Formula & Space group & Case & Theory & Remark & Result & expt. \\
\hline
Ti$_{2}$HfC$_{3}$ & I4/mmm, tetragonal & - & SevenNet-l3i5 (machine-learned potential) & without LO-TO splitting & highest Γ-point phonon frequency 716 1/cm & - \\
low cristobalite (silicon dioxide) & - & - & PBEsol & without LO-TO splitting & highest Γ-point phonon frequency 1185 1/cm & highest zone-centre phonon 1196 cm⁻¹ (powder, infrared spectroscopy) \\
Mg$_{2}$Ca & P6$_{3}$/mmc, hexagonal & - & LDA & - & N(E) within ~0.4 eV of E$_{F}$ 0.687 states/eV per atom & - \\
Al$_{5}$W & P6$_{3}$22, hexagonal & - & r²SCAN & doubtful: it includes the strain energy of another functional's geometry & E$_{form}$ -0.18 eV per atom & - \\
cubic zinc(II) selenide & - & (001) in-plane biaxial strain of -0.75% & PET-MAD-S 1.6 (machine-learned potential) & - & Tr(κ$_{L}$)/3 at 300 K 22.01 W/m-K; κ$_{L}$ (⊥ c, 300 K) 21.64 W/m-K; κ$_{L}$ along the c axis at 300 K 22.75 W/m-K; directionally averaged lattice thermal conductivity at 300 K without isotope scattering 23.41 W/m-K & unstrained ZnSe (F-43m): thermal conductivity 0.19 W/(cm K) (298 K); unstrained ZnSe (sphalerite, F-43m): thermal conductivity 19 W/(m K) \\
MgSr$_{3}$O$_{4}$ & Pm$\bar{3}$m, cubic & - & PBE0@PBE & - & calculated band gap 4.38 eV & - \\
AlCuAg & P3m1, trigonal & cell parameters taken from NiCuAl & PBEsol & - & average nearest-neighbor distance ⟨d$_{NN}$⟩ 2.437 Å; mean bond length between the Ag site and its 12 nearest neighbours 2.607 Å & - \\
AlInP$_{2}$ & P$\bar{4}$m2, tetragonal & -0.8% axial strain in the [110] direction & PBEsol & - & volume 22.7 A^3/atom & - \\